Q: What does DFT-PBEsol give for V<sub>2</sub>MgO<sub>4</sub> in I4<sub>1</sub>/amd (+0.5% biaxial strain in the (001) plane)?
A: The magnetic moment per atom is 0.00 μ_B/atom.

Task: estimate the DFT-PBE result for bcc Fe in Im-3m.
Answer: magnetic moment per atom 2.19 μ_B/atom
In the lab, Fe (Im-3m) shows a saturation moment per atom of 2.219 μB (0 K).

Q: What does vdW-DF-C09 give for CoFeB<sub>2</sub> in Pmc2<sub>1</sub> (-3.6% biaxial strain in the (001) plane, other dimensions held)?
A: The magnetic moment per atom is 0.26 μ_B/atom.

Task: estimate the vdW-DF-C09 result for MnTaB<sub>2</sub> in Amm2.
Answer: magnetic moment per atom 0.40 μ_B/atom

Task: estimate the DFT-PBE result for NiPt<sub>2</sub>Co in Pmmm.
Answer: magnetic moment per atom 0.83 μ_B/atom

Q: What does DFT-PBE give for SrMnOsO4 in I4mm?
A: The magnetic moment per atom is 0.70 μ_B/atom.

Task: estimate the DFT-r2SCAN result for Fe<sub>2</sub>CdK<sub>3</sub>F<sub>9</sub> in P4/mmm.
Answer: magnetic moment per atom 0.00 μ_B/atom

Q: What does DFT (LDA) give for FePt in R-3m?
A: The magnetic moment per atom is 1.53 μ_B/atom.
When FePt (P4/mmm) is measured, the saturation moment per atom is 1.7 μB (magnetization).

Q: What does DFT-PBE give for NaCl-type gadolinium nitride (-4.5% biaxial strain in the (001) plane)?
A: The magnetic moment per atom is 3.49 μ_B/atom.
Experimentally, unstrained GdN (Fm-3m) has a saturation moment per atom of 3.3 μB (0 K).

Task: estimate the rev-vdW-DF2 result for SbMnO<sub>3</sub> in I4mm.
Answer: magnetic moment per atom 0.00 μ_B/atom

Q: What does DFT-r2SCAN give for PtPdNi2 in R3m (on the lattice of FePdNi2)?
A: The magnetic moment per atom is 0.50 μ_B/atom.

Q: What does DFT-PBE give for Pd<sub>3</sub>Mn<sub>3</sub>AsP<sub>2</sub> in P-62m?
A: The magnetic moment per atom is 1.24 μ_B/atom.